{"compound": "cubic PdPtSi", "space_group": "F-43m, cubic", "method": "vdW-DF3-opt2", "calculated bandgap [eV]": 0.0}
{"compound": "tetragonal Hf3RuCd2", "space_group": "P4/mmm, tetragonal", "method": "r2SCAN-L", "calculated bandgap [eV]": 0.0}
{"compound": "tetragonal HfZr2PbO8", "space_group": "I-42m, tetragonal", "system": "under 10 GPa pressure", "method": "DFT-HSE06", "calculated bandgap [eV]": 3.7}
{"compound": "Ca2SbF", "space_group": "Pmmn", "method": "DFT-HSE06", "calculated bandgap [eV]": 1.6}
{"compound": "Rb3PTe4", "space_group": "I-43m", "method": "DFT-r2SCAN", "calculated bandgap [eV]": 1.0}
{"compound": "orthorhombic Cl3F", "space_group": "Cmc2_1, orthorhombic", "method": "DSH", "calculated bandgap [eV]": 7.1}
{"compound": "rhombohedral CaTiN2", "space_group": "R-3m, rhombohedral", "method": "DFT (LDA)", "calculated bandgap [eV]": 0.0}
{"compound": "orthorhombic Zn2SnO4", "space_group": "Imma, orthorhombic", "method": "DD-r2SCANH+SOC", "calculated bandgap [eV]": 2.5}
{"compound": "hexagonal MgTi5", "space_group": "P-6m2, hexagonal", "method": "PBEsol+DMFT", "calculated bandgap [eV]": 0.0}
{"compound": "monoclinic ZnN6", "space_group": "P2_1/c, monoclinic", "system": "+1.5% equibiaxial strain in (100), other strain components zero", "method": "r2SCAN+D3(BJ)", "calculated bandgap [eV]": 3.9}
{"compound": "stannite Cu2CdSnSe4", "space_group": "I-42m, tetragonal", "system": "uniaxially strained by +4.5% along [001], zero transverse strain", "method": "DFT-HSE06", "calculated bandgap [eV]": 0.6, "experiment": "unstrained Cu2CdSnSe4 (I-42m): band gap = 0.89 eV"}
{"compound": "hexagonal TiN", "space_group": "P-6m2, hexagonal", "system": "using the MoN cell parameters", "method": "r2SCAN+rVV10", "calculated bandgap [eV]": 0.0, "experiment": "unstrained TiN (phase not stated): band gap = 0 eV (metallic, no gap)"}
{"compound": "orthorhombic MgCd2Sc6Zn3", "space_group": "Cmmm, orthorhombic", "method": "DFT-PBEsol", "calculated bandgap [eV]": 0.0}
{"compound": "MgScAlHfN4", "space_group": "P2/m", "method": "rVV10", "calculated bandgap [eV]": 0.6}
{"compound": "monoclinic FrAlS2", "space_group": "C2/c, monoclinic", "system": "using the FrGaS2 cell parameters", "method": "DFT-HSE06", "calculated bandgap [eV]": 4.1}
{"compound": "tetragonal Y3LiCu2", "space_group": "P4/mmm, tetragonal", "system": "using the Y3PdCu2 cell parameters", "method": "HSE12", "calculated bandgap [eV]": 0.0}
{"compound": "tetragonal ordered Pd4Te0.5S0.5", "space_group": "P-4, tetragonal", "system": "-0.8% equibiaxial strain in (001)", "method": "DFT-HSE06", "calculated bandgap [eV]": 0.0}
{"compound": "tetragonal Be2SnSiP4", "space_group": "I-4, tetragonal", "system": "+3% equibiaxial strain in (001), other strain components zero", "method": "GLLB-SC", "calculated bandgap [eV]": 1.8}
{"compound": "MgPbC4N4S4", "space_group": "I-4", "system": "on the lattice of MgHgC4N4S4", "method": "GW (G0W0 from HSE06)", "calculated bandgap [eV]": 4.4}
{"compound": "MgZn3Se3Te", "space_group": "Amm2", "system": "-3% biaxial strain in the (001) plane", "method": "DFT-r2SCAN", "calculated bandgap [eV]": 1.7}
{"compound": "MgNi", "space_group": "R-3m", "method": "DFT-r2SCAN", "calculated bandgap [eV]": 0.0}
{"compound": "MgZn3S3Se", "space_group": "Amm2", "system": "-3% biaxial strain in the (001) plane, other dimensions held", "method": "SCAN", "calculated bandgap [eV]": 2.6}
{"compound": "tetragonal ordered AlP0.6Sb0.4", "space_group": "I-4m2, tetragonal", "method": "DFT-r2SCAN", "calculated bandgap [eV]": 1.1}
{"compound": "orthorhombic Zr2NbIr2", "space_group": "Immm, orthorhombic", "system": "using the Zr2NbCo2 cell parameters", "method": "DFT-PBEsol", "calculated bandgap [eV]": 0.0}
{"compound": "rhombohedral ordered Sn0.4Si0.2Ge0.4", "space_group": "R3m, rhombohedral", "system": "under 8 GPa pressure", "method": "DFT-HSE06", "calculated bandgap [eV]": 0.0}
{"compound": "NbTa3Si2", "space_group": "Fmm2", "method": "DFT-HSE06", "calculated bandgap [eV]": 0.0}
{"compound": "tetragonal RbKPo", "space_group": "I-4m2, tetragonal", "method": "PBEsol+SOC", "calculated bandgap [eV]": 1.0}
{"compound": "trigonal Mg2HgCd3S3Te3", "space_group": "P31m, trigonal", "method": "DFT-r2SCAN", "calculated bandgap [eV]": 0.8}
{"compound": "rhombohedral ordered Ba0.5Ca0.5F", "space_group": "R-3m, rhombohedral", "system": "+1.6% axial strain in the [11-20] direction", "method": "LDA (VWN)", "calculated bandgap [eV]": 0.0}
{"compound": "cubic Ba3AsCl3", "space_group": "Pm-3m, cubic", "system": "using the Sr3AsCl3 cell parameters", "method": "HSEsol", "calculated bandgap [eV]": 1.0}
{"compound": "monoclinic Cu2CdSnSe3S", "space_group": "Cm, monoclinic", "method": "MS-PBEl", "remark": "doubtful: the gap is so narrow that the bands may be crossed or inverted", "calculated bandgap [eV]": 0.0}
{"compound": "tetragonal Ni4NbV3", "space_group": "I4/mmm, tetragonal", "method": "DFT-HSE06", "calculated bandgap [eV]": 0.0}